When gamma-lithium metaborate is calculated with PBEsol, the static dielectric constant is 8.
We ran PBEsol on NaAuC2 (P-6m2, #187) and found that its static dielectric constant is 7.
We ran PBEsol on Cs3F2Cl (P-3m1, #164) and found that its static dielectric constant is 9.
We ran PBEsol on Be2Zn2TeSe3 (C2, #5) and found that its static dielectric constant is 10.
We ran PBEsol+D4 on KAlSbH (R3m) (+2% biaxial strain in the (0001) plane) and found that its static dielectric constant is 10.
We ran r2SCAN+D4 on CaCdO2 (Pnma) and found that its static dielectric constant is 18.
When RbAuS (Cmcm) is calculated with r²SCAN, the static dielectric constant is 8.
When Cd3PBrI2 (Pm, #6) (+1.5% [010] uniaxial strain) is calculated with PBEsol, the static dielectric constant is 9.
When RbLi2AsBr6 (R-3, #148) is calculated with r²SCAN, the static dielectric constant is 11.
When ZnV2O6 (zinc metavanadate) (C2, #5) ((100)-plane biaxial strain: -0.75%) is calculated with PBEsol, the static dielectric constant is 13. Measurements on unstrained ZnV2O6 (C2/m) find a static permittivity of 14.6 (polycrystal, microwave dielectric measurement).
We ran PBEsol on CsLaTe2 (R3m) and found that its static dielectric constant is 13.
When Cs2Bi2O5 (P1, #1) (-2.25% [100] uniaxial strain) is calculated with PBEsol, the static dielectric constant is 13.
We ran PBEsol on Ba3PCl3 (Pm-3m, #221) (remark: doubtful) and found that its static dielectric constant is 14.
When MgCdGe2P4 (I-4) (on the lattice of MgCdSi2P4) is calculated with PBEsol (remark: doubtful), the static dielectric constant is 13.
When RbKSc2S4 (P-6m2, #187) is calculated with PBEsol, the static dielectric constant is 14.
We ran PBEsol on RaSrS2 (R-3m, #166) and found that its static dielectric constant is 13.